Computed values

## Co1 Pd2 Pt2 (I4mm)
DFT (PBEsol) results
volume: 14.0 Å³ per atom

## Cu1 Hf1 Zn4 (P6/mmm), in the unit cell of HfPdZn<sub>4</sub>
r2SCAN meta-GGA results
mean NN distance: 2.595 Å
⟨d⟩ from the Cu site to its 14 NNs: 2.826 Å

## silver tungsten sulfide (I-42m), uniaxial strain ∥ [100]: +1%
TASK results
calculated VBM–CBM gap: 1.61 eV

## Mg3Ir2RhSn3 (P-62m)
r2SCAN meta-GGA results
e-ph resistivity at 300 K (I ∥ ab): 19.28 μΩ-cm
phonon-limited resistivity along the c axis at 300 K: 38.99 μΩ-cm
λ<sub>e</sub>-ph: 0.684
electron mean free path (EMFP) at 300 K: 8.980 nm

## ordered Cd<sub>0.5</sub>Zn<sub>0.5</sub>Se (Cm)
PET-OMAD-S (machine-learned potential) results
volume: 25.1 Å³ per atom

## dititanium nitride (R-3m)
TPSS results
heat of formation: -1.28 eV/atom
measured: Ti2N (P42/mnm): formation enthalpy -397.4 kJ/mol (handbook value quoted as experimental)

## ordered Hf<sub>0.75</sub>Ti<sub>0.25</sub>O<sub>2</sub> (I-42m)
GAM results
volume: 11.3 Å³ per atom

## Ge1 Pd5 Y1 (P4/mmm)
r2SCAN meta-GGA results
heat of formation: -0.76 eV/atom

## Zn5S4Se (R3m)
Stillinger-Weber (force field) results
C<sub>44</sub>: 25.38 GPa
Poisson's ratio (Voigt–Reuss–Hill average): 0.353
v<sub>L</sub> (polycrystal): 5.234 km/s
polycrystalline shear wave velocity: 2.498 km/s
θ<sub>D</sub>^el: 305.9 K

## ordered Hf<sub>0.25</sub>Zr<sub>0.75</sub>O<sub>2</sub> (P1)
HSE06+BSE results
binding energy E<sub>b</sub> of the lowest-energy direct exciton: 0.534 eV
lowest optically allowed excitonic transition energy: 5.234 eV
real part of the complex refractive index at 589 nm with excitonic effects: 2.321

## ordered CuIn<sub>0.5</sub>Al<sub>0.5</sub>SSe (P1)
HISS results
volume: 21.4 Å³ per atom

## Cs1 Ge1 I6 Sb1 (P312), at a pressure of 3 GPa
PBE0 results
volume: 41.1 Å³ per atom

## C1 Hf1 N2 Ta2 (I4mm)
MACE-MPA-0 (machine-learned potential) results
G<sub>H</sub>: 140.8 GPa
Young's modulus (Voigt–Reuss–Hill average): 368.8 GPa
C<sub>11</sub>: 551.1 GPa
C<sub>12</sub>: 309.3 GPa
C<sub>13</sub>: 187.1 GPa
C<sub>33</sub>: 477.6 GPa

## TiCo2Al2 (I4/mmm), at 4 GPa
MACE-MPA-0 (machine-learned potential) results
remark: doubtful: it relaxed to a cell whose proportions differ from the given one's by over 8%
volume: 13.2 Å³ per atom

## Bi1 Ga1 O3 (Cm), biaxially strained by -1% in the (001) plane
HSE06 hybrid DFT results
distance from gallium to the furthest atom in its first coordination sphere: 1.979 Å
relative change in the (001) interplanar spacing: 0.682 %

## Mo3W5 (C2)
r2SCAN meta-GGA results
volume: 15.8 Å³ per atom